LiSCN [C2/m, no. 12] / r2SCAN+rVV10 / E_f -0.40 eV per atom
Na5CaGeSb [P-6m2, no. 187] / DFT-r2SCAN / E_f -0.43 eV per atom
TbZrS2 [R-3m, no. 166] / DFT-r2SCAN / E_f -1.93 eV per atom
PtCu3Al8 [Pm-3m] / DFT-r2SCAN / E_f -0.40 eV per atom
CaY2Ag2S5 [Cm, no. 8] / DFT-PBEsol / E_f -1.51 eV per atom
NbI2Cl3 [C2221, no. 20] / r2SCAN+rVV10 / E_f -1.13 eV per atom
CsBiRe2O9 [P-1, no. 2] / DFT-r2SCAN / E_f -1.79 eV per atom
KPH2S4 [Fdd2, no. 43] / r2SCAN+rVV10 / E_f -0.54 eV per atom
LaAlGe [P63/mmc, no. 194] / DFT-r2SCAN / E_f -0.77 eV per atom
ordered NaBr0.5Cl2.5 [R-3m, no. 166] / r2SCAN+rVV10 / E_f -1.00 eV per atom
LiCu2VS4 [P-42m] / DFT-r2SCAN / E_f -0.89 eV per atom
LuRu2Si2 [I4/mmm, no. 139] / DFT-r2SCAN / E_f -0.92 eV per atom
Sr2Lu5As5 [I4/mmm, no. 139] / r2SCAN+rVV10 / E_f -1.39 eV per atom
Cs2LiAlAs2 [Ibam, no. 72] / r2SCAN+rVV10 / E_f -0.80 eV per atom
Li7PS2 [P3m1] / DFT-PBE / E_f -1.06 eV per atom
KNbOBr4 [C2], no spin / r2SCAN+rVV10 / E_f -1.71 eV per atom
MgTi5As2O16 [Cmmm] / DFT-r2SCAN / E_f -2.71 eV per atom
Lu5YNiCu3 [P4mm, no. 99] / DFT-PBEsol / E_f -0.23 eV per atom
Ra2P2S6 [P-1] / r2SCAN+rVV10 / E_f -1.37 eV per atom
Cs2AgCl4 [I4/mmm, no. 139] / r2SCAN+rVV10 / E_f -1.66 eV per atom
TlGeBr3 [R3c, no. 161] / DFT-r2SCAN / E_f -0.75 eV per atom
PaIn3 [Pm-3m] / DFT-r2SCAN / E_f -0.25 eV per atom
Ba4Cu7Si3P13 [R3c] / DFT-r2SCAN / E_f -0.56 eV per atom
SrCaTl4In2 [I4/mmm] / DFT-r2SCAN / E_f -0.32 eV per atom
Ti2PtAl [Pmmn, no. 59] / DFT-r2SCAN / E_f -0.77 eV per atom
PtAu2Te6 [P-31m] / r2SCAN+rVV10 / E_f -0.18 eV per atom
Li3PtSi [R3m, no. 160] / DFT-r2SCAN / E_f -0.63 eV per atom
RbAuO2 [Cmcm, no. 63] / r2SCAN+rVV10 / E_f -0.90 eV per atom
Mg2Sn(CN2)N2 [P-3m1, no. 164] / DFT-r2SCAN / E_f -0.59 eV per atom
V2O5 [P4/n] / DFT-r2SCAN / E_f -2.48 eV per atom [measured: V2O5 (Pmmn): formation enthalpy = -1551 kJ/mol, or -2.296 eV/atom (powder, 298 K, standard enthalpy quoted from the CRC Handbook)]
CsHf2Se3F3 [P-3, no. 147] / r2SCAN+rVV10 / E_f -2.60 eV per atom
CsCdSb [P4/nmm] / r2SCAN+rVV10 / E_f -0.54 eV per atom